Simulation summary

With HSE06, we obtain for CaZn2GaAl (No. 44) (fixed LaZn2GaAl cell) a density of electronic states g(E) within roughly 0.2 eV on either side of the Fermi level of 0.291 states/eV per atom.

Calculations on Cd4ZnHgSe6 (No. 1) with GAM yield a formation enthalpy of -0.5 eV/atom.

With r2SCAN, we obtain for Mg2Si3 (No. 58) (remark: doubtful) a density of electronic states g(E) within roughly 0.2 eV on either side of the Fermi level of 0.431 states/eV per atom.

With r2SCAN, we obtain for hcp Cd (at p = 1.5 GPa) an a-axis length of 2.943 Å, a lattice constant c of 5.701 Å, a density of 8.729 g/cm3, an avg. NN distance rNN of 2.943 Å, a minimum distance from Cd to its nearest neighbors of 2.943 Å and a d_max from Cd to its first coordination shell of 3.319 Å. Experimentally, Cd (hexagonal, P63/mmc) at ambient pressure has a = 2.979, c = 5.619 Å and a density of 8.65 g/cm³ (298 K).

With SCAN+rVV10, we obtain for Mg3ZnGe2O8 (No. 164) (remark: doubtful: it includes the strain energy of another functional's geometry) a formation enthalpy of -2.4 eV/atom.

With HSE06, we obtain for IrPtNiSi3 (No. 160) an atomic volume of 15 A^3/atom.

Calculations on Ca3NF3 (No. 11) with r2SCAN yield a lowest zone-center optical phonon frequency (negative if imaginary) of 82.71 cm^-1, an average ε∞ of 3.076 and a directionally averaged long-wavelength refractive index of 1.754.

With r2SCAN50, we obtain for zinc-blende CdS (F-43m) (+1% uniaxial strain along [001], other dimensions held) a theoretical minimum direct band gap of 4.550 eV. As measured, unstrained CdS (β, zincblende, F-43m) has a band gap of 2.5 eV.

With PBEsol+DMFT, we obtain for MnPd (No. 65) (remark: not the ground state) a theoretical VBM–CBM gap of 0.0 eV. In experiments on MnPd (P4/mmm), the band gap is 0 eV (metallic, no gap).

With r2SCAN, we obtain for GeS2 (Ibam) (remark: doubtful: it relaxed to a cell whose proportions differ from the given one's by over 8%) an atomic volume of 28 A^3/atom. When GeS2 (I-42d) is measured, the volume is 22.88 Å³/atom (diffraction).

With PET-OMAD-S (machine-learned potential), we obtain for Al4PAs3 (R3m) (at 4 GPa) a mean κ_lat (T = 300 K) of 39.72 W/m·K, a lattice thermal conductivity perpendicular to the c axis at 300 K of 44.23 W/m·K and a Tr(κL)/3 at 300 K with zero isotopic mass variance of 39.72 W/m·K.

Calculations on Hf2N2Se (No. 164) with PET-OMat-S (machine-learned potential) yield a relative energy E_rel (reference: P63/mmc structure) of 19.81 meV atom⁻¹.